compound  space group  system  experiment  theory  remark  result
HfZr2S2Te4  Cm  -2.4% biaxial strain in the (001) plane  -  r2SCAN+D3(BJ)  -  maximum first-shell bond length around zirconium 2.897 Å; lattice strain Δd/d0 of the (001) planes 1.365 %
rock-salt indium nitride  Fm-3m  -2.4% biaxial strain in the (001) plane  unstrained InN (wurtzite, P63mc): band gap 0.7 eV (298 K, approximate)  WC  doubtful: the gap is so narrow that the bands may be crossed or inverted  calculated direct band gap 0.740 eV
Sr6AlGaO2  P4/mmm  P4/mmm order with 33% unlike pairs  -  PBEsol  -  density of states within about 0.4 eV of the Fermi energy 0.705 states/eV per atom; relative energy E_rel (reference: Fm-3m ordering) -0.350 meV per atom
RbBrCl2  R-3m  +1% biaxial strain in the (0001) plane  -  HSE06  doubtful  hole conductivity effective mass (directional harmonic mean) 2.367 m_0
MnRhCoGe  F-43m  -  -  r²SCAN  -  mean atomic volume 12.8 A^3/atom
HfTa3C4  C2/m  -  -  r²SCAN  -  density of states within about 0.2 eV of the Fermi energy 0.277 states/eV per atom
YTaN2O  P4mm  at 5 GPa  YTaN2O (alloy, Pnma) at ambient pressure: band gap 2.1 eV (diffuse reflectance)  LDA  -  calculated E_gap 0.79 eV
Mo4CoRh  F-43m  -  -  PBEsol  -  lowest Γ-point phonon frequency excluding acoustic modes (imaginary reported as negative) 72.25 cm-1